## Al₄FeZnO₈ (F4̄3m, no. 216)
r2SCAN+U results
shear modulus: 97 GPa
Young's modulus: 252 GPa

## ordered Ba₀.₅Sr₀.₅MnO₃ (Fm3̄m, no. 225)
r2SCAN+U results
shear modulus: 124 GPa
Young's modulus: 302 GPa

## BiSiSe3 (R-3)
r2SCAN+rVV10 results
shear modulus: 15 GPa
Young's modulus: 37 GPa

## CuFe2PtO4 (R-3m)
r2SCAN+U results
shear modulus: 62 GPa
Young's modulus: 168 GPa

## C15 Laves phase BaPd2 (Fd-3m)
r2SCAN+rVV10 results
shear modulus: 30 GPa
Young's modulus: 80 GPa

## Cu₂KTe₂ (I4/mmm, no. 139)
DFT (r2SCAN) results
shear modulus: 14 GPa
Young's modulus: 35 GPa

## cubic HfO₂ (Fm3̄m, no. 225)
DFT (r2SCAN) results
shear modulus: 123 GPa
Young's modulus: 321 GPa
expt.: HfO2 (P21/c): shear modulus 109.2 GPa (powder, sonic resonance at room temperature), Young's modulus 283.6 GPa (powder, sonic resonance at room temperature)

## BiLaCa₄Te₄ (I4/m, no. 87)
DFT (r2SCAN) results
shear modulus: 26 GPa
Young's modulus: 65 GPa